{"compound": "cubic antiperovskite Sr₃PbO", "method": "DFT-HSE06", "computed band gap [eV]": 0.17}
{"compound": "L10 NiFe", "space_group": "P4/mmm", "system": "(110) surface, 5.3 Å film", "method": "DFT-PBE", "computed band gap [eV]": 0.00}
{"compound": "calcite (CaCO₃)", "method": "DFT (LDA)", "computed band gap [eV]": 5.00}
{"compound": "ordered Sn₀.₂₅Ge₀.₇₅", "space_group": "C2/m", "method": "PBE+D3(BJ)", "computed band gap [eV]": 0.00}
{"compound": "Sn2Pb2SiGe5", "space_group": "C2", "method": "DFT-r2SCAN", "computed band gap [eV]": 0.00}
{"compound": "L12 Pd3Sn", "space_group": "Pm-3m", "system": "(111) surface, 7.0 Å film", "method": "DFT-HSE06", "computed band gap [eV]": 0.00}
{"compound": "ZrSnS2Se2", "space_group": "Pm", "system": "sheet, 1 layer", "method": "DFT-HSE06", "computed band gap [eV]": 0.00}
{"compound": "4H-CdI₂", "system": "two-dimensional structure, 2-layer-thick film", "method": "HSE06@PBE", "computed band gap [eV]": 3.15, "observed": "bulk CdI2 (P63mc): band gap 3.47 eV (an indirect gap, at an unstated temperature, from the absorption edge)"}
{"compound": "ordered AlAs₀.₅P₀.₅", "space_group": "Pmc2₁", "method": "PBEsol0", "computed band gap [eV]": 3.01}
{"compound": "YSc₃Al₂N₆", "space_group": "C2", "method": "DFT-HSE06", "computed band gap [eV]": 1.63}
{"compound": "Ta₂O₅", "space_group": "Pmmn", "system": "(010) face, 13.0 Å thick", "method": "HSE06@PBE", "computed band gap [eV]": 2.89, "observed": "bulk Ta2O5 (phase not stated): band gap 3.9 eV"}
{"compound": "WMoS₃Se", "space_group": "Pm", "system": "two-dimensional structure, thickness 1 layer", "method": "DFT (LDA)", "computed band gap [eV]": 1.68}
{"compound": "Ga2Cu", "space_group": "Fm-3m", "system": "(110) surface, 4.1 Å film", "method": "DFT-PBEsol", "computed band gap [eV]": 0.00}
{"compound": "La₃YO₆", "space_group": "P3m1", "method": "r²SCANh", "computed band gap [eV]": 5.20}
{"compound": "wurtzite GaAs", "system": "(112̄0) face, 6.0 Å thick", "method": "PBE+D4", "computed band gap [eV]": 0.87, "observed": "bulk GaAs (cubic, F-43m): band gap 1.42 eV (direct)"}
{"compound": "CdTeMoO₆", "space_group": "P4̄2₁m", "system": "two-dimensional structure, 2-layer-thick film", "method": "DFT (LDA)", "computed band gap [eV]": 3.00, "observed": "bulk CdTeMoO6 (tetragonal, P-421m): band gap 3.59 eV"}
{"compound": "RuCuAl₄", "space_group": "I422", "system": "(100) face, 11.9 Å thick", "method": "DFT-PBE", "computed band gap [eV]": 0.00}
{"compound": "NbCo3", "space_group": "P63/mmc", "system": "(0001) surface, 6.2 Å film", "method": "DFT-PBE", "computed band gap [eV]": 0.00}
{"compound": "Pd4ZnAl", "space_group": "Pmn21", "system": "(100) surface, 4.1 Å film", "method": "DFT-PBE", "computed band gap [eV]": 0.00}
{"compound": "Cu3VSeS3", "space_group": "R3m", "method": "B3LYP", "computed band gap [eV]": 2.33}
{"compound": "zinc-blende ZnS", "system": "(110) face, 9.5 Å thick", "method": "PBE0@PBE", "computed band gap [eV]": 4.35, "observed": "ZnS (sphalerite, F-43m): band gap 3.8 eV (p-type)"}
{"compound": "monoclinic Li₂CO₃", "system": "(001) face, 5.8 Å thick", "method": "HSE06@PBE", "computed band gap [eV]": 6.66, "observed": "bulk Li2CO3 (C2/c): optical gap 7.5 eV (roughly, between 7.1 and 7.6 eV by the onset's assumed shape, at 295 K, by reflection electron energy loss spectroscopy)"}
{"compound": "ordered W₀.₅Mo₀.₅Te₂", "space_group": "Cm", "method": "r²SCAN+D3(BJ)", "computed band gap [eV]": 0.97}
{"compound": "B3P2N", "space_group": "Cmc21", "method": "HSE06@PBE", "computed band gap [eV]": 2.59}
{"compound": "TiSi₂", "system": "(001)-oriented film, about 9 Å thick, with hafnium in place of the outermost titanium", "method": "DFT-PBE", "computed band gap [eV]": 0.00}
{"compound": "Cu₂MnSn", "space_group": "Cmcm", "system": "(001) face, 4.3 Å thick", "method": "DFT-PBEsol", "computed band gap [eV]": 0.00}
{"compound": "α-GeSe", "space_group": "Pnma", "method": "HSE06@PBE", "computed band gap [eV]": 1.16, "observed": "band gap 1.16 eV (orthorhombic)"}
{"compound": "Nb₄P₄Se₃S", "space_group": "C2", "method": "DFT-r2SCAN", "computed band gap [eV]": 0.00}
{"compound": "fcc Rh", "system": "(311) face, 6.8 Å thick", "method": "r²SCAN+rVV10", "computed band gap [eV]": 0.00, "observed": "bulk Rh (Fm-3m): band gap 0 eV (a metal, no gap)"}
{"compound": "KMgSb", "space_group": "P63mc", "system": "(10-10) surface, 4.2 Å film", "method": "PBE0@PBE", "computed band gap [eV]": 2.15}
{"compound": "D024 TiNi₃", "system": "(0001) face, 10.4 Å thick", "method": "DFT-PBE", "computed band gap [eV]": 0.00}
{"compound": "PbSnSTe", "space_group": "R3m", "system": "(112̄0) face, 8.8 Å thick", "method": "GLLB-SC", "computed band gap [eV]": 1.94}